Simulation summary

## TiTaRu<sub>2</sub> in P4/mmm, at 2 GPa
PBEsol results
density of states within about 0.2 eV of the Fermi level: 0.761 states/eV per atom
mean Fermi velocity: 3.186 10⁵ m/s

## Pb<sub>3</sub>ZnSnS<sub>5</sub> in I4mm
HSEsol results
calculated band gap: 0.81 eV

## CuAu-ordered GaP<sub>0.5</sub>As<sub>0.5</sub> in P-4m2
PBE results
volume: 22.2 Å³ per atom

## Sn in P63/mmc
LDA results
remark: doubtful
density of states within about 0.2 eV of the Fermi level: 0.056 states/eV per atom

## Zr<sub>3</sub>Co<sub>3</sub>Ge<sub>2</sub>Si in P-6
SevenNet-0 (machine-learned potential) results
volume: 15.4 Å³ per atom

## copper cobalt tin selenide in Fmm2, +3% uniaxial strain along [001]
LDA results
calculated band gap: 0.00 eV

## Ca4P2O in I4/mmm, +2.25% biaxial strain in the (110) plane, other dimensions held
LDA results
mean distance to the nearest neighbour: 2.523 Å
shortest distance from O to its first shell of neighbours: 2.230 Å
longest distance from O to its first shell of neighbours: 2.230 Å

## elemental selenium in Pbam
revPBE+D3(BJ) results
volume: 21.5 Å³ per atom
measured: Se (P21/c): volume = 29.25 Å³/atom (150 K, diffraction)